{"formula": "NiCo₆Ge", "sg": "P-6m2, No. 187", "xc": "LDA", "M_orb for the most magnetic atomic species [Bohr magnetons]": 0.066, "ν_H": 0.331, "polycrystalline longitudinal sound velocity [km s⁻¹]": 6.238, "transverse elastic wave velocity in the polycrystal [km s⁻¹]": 3.134, "Debye characteristic temperature from elastic data [K]": 480.8}
{"formula": "ZrNb₃Co", "sg": "R3m, No. 160", "xc": "r²SCAN", "density of states within about 0.2 eV of the Fermi energy [states/eV per atom]": 0.916}
{"formula": "C₄H₆AuF₆N₂P", "sg": "Pa-3, No. 205", "case": "uniaxial strain ∥ [110]: +1%", "xc": "rVV10", "remark": "doubtful: the cells may differ in a second way, such as a distortion that only some of them made, so their differences needn't come from the stated change", "calculated lowest direct band-gap energy E_dir [eV]": 4.443}
{"formula": "Sr₂Zn₃Al₅", "sg": "P-4m2, No. 115", "case": "(110)-plane biaxial strain: +3%", "xc": "PET-OMAD-S (machine-learned potential)", "E_strain [meV atom⁻¹]": 11.76, "mean biaxial stress (tension positive) [GPa]": 2.920}
{"formula": "BaPtSi", "sg": "P2₁3, No. 198", "xc": "PBEsol", "formation energy [eV atom⁻¹]": -0.99}
{"formula": "SrMg₃PbN₄", "sg": "Cm, No. 8", "case": "uniaxial strain ∥ [001]: -1.5%", "xc": "PBEsol", "remark": "doubtful", "hole effective mass m_h* harmonically averaged over directions [m_0]": 1.648}
{"formula": "Hf₂Sn₃S₄Se₆", "sg": "P3m1, No. 156", "xc": "HSE06+D3(BJ)", "calculated lowest direct band-gap energy E_dir [eV]": 1.768}
{"formula": "MgCeNi2P2", "sg": "P-3m1", "xc": "OFR2", "formation energy [eV atom⁻¹]": -0.93}
{"formula": "WMoS₃Se", "case": "2D form, uniaxially strained in-plane by -1%, normal to a shortest lattice vector", "xc": "HSE06", "m_e* [m_0]": 0.38}
{"formula": "Zr₂Zn₃Ga", "sg": "Fmmm, No. 69", "xc": "r²SCAN", "unit-cell edge length a [Å]": 6.488, "b lattice parameter [Å]": 8.543, "lattice parameter c [Å]": 14.78, "density [g cm⁻³]": 7.268, "average nearest-neighbor distance ⟨d_NN⟩ [Å]": 2.620}
{"formula": "ScTe2", "sg": "Immm", "xc": "HSE06", "calculated E_gap [eV]": 0.00}
{"formula": "Tl3AsO4", "sg": "P-43n", "xc": "SevenNet-0 (machine-learned potential)", "formation energy [eV atom⁻¹]": -1.04}
{"formula": "C₁₆H₂₈CuN₂O₂", "sg": "C2/c, No. 15", "case": "under biaxial strain of -2.25% in the (100) plane, other dimensions fixed", "xc": "HSE06+D3", "remark": "doubtful", "hole effective mass m_h* harmonically averaged over directions [m_0]": 5.376}
{"formula": "LiCuAg₂Cl₄", "sg": "Pmm2, No. 25", "xc": "r²SCAN", "atomic volume [A^3/atom]": 23.1}
{"formula": "K₂TlPO₄", "sg": "Imm2, No. 44", "xc": "PBEsol", "formation energy [eV atom⁻¹]": -2.02}
{"formula": "Hf₃Nb₃Ir₂", "sg": "Pmm2, No. 25", "xc": "HSE06", "formation energy [eV atom⁻¹]": -0.51}
{"formula": "Dy₆Al₂O", "sg": "Fm-3m, No. 225", "xc": "PBEsol", "total magnetic moment per atom [μB/atom]": 3.16}
{"formula": "K₂In", "sg": "P6/mmm, No. 191", "xc": "PBEsol", "compression modulus [GPa]": 10}
{"formula": "AgZn5", "sg": "Cmmm", "xc": "HSE06", "lowest ω_opt(Γ) (< 0 if imaginary) [cm⁻¹]": 82.05}
{"formula": "Na₂SrBe₂F₈", "sg": "R-3m, No. 166", "case": "[11-20]–[1-100] shear strain: +2.4%", "xc": "r²SCAN", "calculated E_gap [eV]": 8.28}
{"formula": "InGaS₃", "sg": "P6₁, No. 169", "case": "P = 3 GPa", "xc": "HSE06", "calculated lowest direct band-gap energy E_dir [eV]": 3.383, "experiment": "InGaS3 (P61) at ambient pressure: band gap 2.73 eV (imaging spectroscopic ellipsometry)"}
{"formula": "Ga₃Al₂As₂Sb₃", "sg": "I-4m2, No. 119", "xc": "r²SCAN", "calculated lowest direct band-gap energy E_dir [eV]": 0.557}
{"formula": "GaBr₂", "sg": "Cm, No. 8", "xc": "r²SCAN", "hole effective mass m_h* harmonically averaged over directions [m_0]": 0.692}
{"formula": "Y₄SnBiS₂", "sg": "P2/m, No. 10", "xc": "WC", "remark": "doubtful: it includes the strain energy of another functional's geometry", "formation energy [eV atom⁻¹]": -1.44}